C7H7Cl2CuN7 in P-1, at 3 GPa by r2SCAN+D3(BJ) (remark: without LO-TO splitting) => ω<sub>max</sub>(Γ) 3220 1/cm
orthorhombic Ir3 O8 Sn1 in #71 by r2SCAN+rVV10 => density of states within about 0.4 eV of the Fermi energy 0.442 states/eV per atom
tetragonal carbon dioxide (CO<sub>2</sub>) in #136, at 2 gigapascals by HLE16 => computed smallest direct gap 8.330 eV
monoclinic Cd2 Cu4 Ge2 S1 Se1 Te6 in #8, +3% (001) biaxial strain, out-of-plane dimension fixed by N12 => computed band gap 0.0 eV
tetragonal Ag4 Cu1 Zn4 in #139 by MACE-MPA-0 (machine-learned potential) => Voigt–Reuss–Hill shear modulus 26.19 GPa, Hill Young's modulus E<sub>H</sub> 71.30 GPa, elastic constant C<sub>11</sub> 120.2 GPa, elastic constant C<sub>12</sub> 53.12 GPa, elastic constant C<sub>13</sub> 79.41 GPa, elastic constant C<sub>33</sub> 108.0 GPa
TaMnPd6 in P4/mmm by DFT-PBEsol => aggregate compressional wave velocity V<sub>P</sub> 5.185 km/s, aggregate shear-wave velocity V<sub>S</sub> 2.764 km/s, Debye temperature from elastic wave velocities 375.7 K
monoclinic Ag1 Co6 Cu1 in #12 by DFT-PBEsol (remark: without LO-TO splitting) => ω<sub>max</sub>(Γ) 273 1/cm
tetragonal Al4 B1 P5 in #119 by SCAN+rVV10 => electron effective mass 0.38 mₑ
tetragonal In2 Pd1 Rh1 in #123, initial structure: P4/mmm, variant 2 by DFT-PBEsol => cell volume per atom 17 A^3/atom
Ni3AuSe in Pm-3m by DFT-r2SCAN => volumetric mass density 9.527 g/cc, average nearest-neighbour interatomic distance 2.321 Å, unit-cell parameter a 4.287 Å, average Se-site bond length (6 nearest neighbors) 2.144 Å
triclinic C<sub>8</sub>H<sub>12</sub>N<sub>4</sub> in #2 by r2SCAN+rVV10 => cell volume per atom 9 A^3/atom; vs lab value: volume = 9.86 Å³/atom (183 K, diffraction)
rhombohedral Nb1 O4 Zr1 in #166, uniaxial strain ∥ [0001]: +2% by PET-MAD-S 1.6 (machine-learned potential) => cell volume per atom 11 A^3/atom
orthorhombic Cd6 Mg1 S6 Se2 Zn1 in #42 by DFT-PBEsol => electron effective mass 0.12 mₑ
rhombohedral C1 Cu1 P1 S1 in #160, R3m-type order, 55% pairs of dissimilar atoms by DFT-r2SCAN => cell volume per atom 20 A^3/atom
trigonal Ga2 Mn2 Si1 in #164, (0001) in-plane biaxial strain of -2% by DFT (LDA) => strain energy per atom 14.15 meV/atom, average in-plane normal stress (+ tensile, − compressive) -8.193 GPa
Cs2MgMnAg2S4 in C222 by SevenNet-0+D3(BJ) (machine-learned potential) => cell volume per atom 26 A^3/atom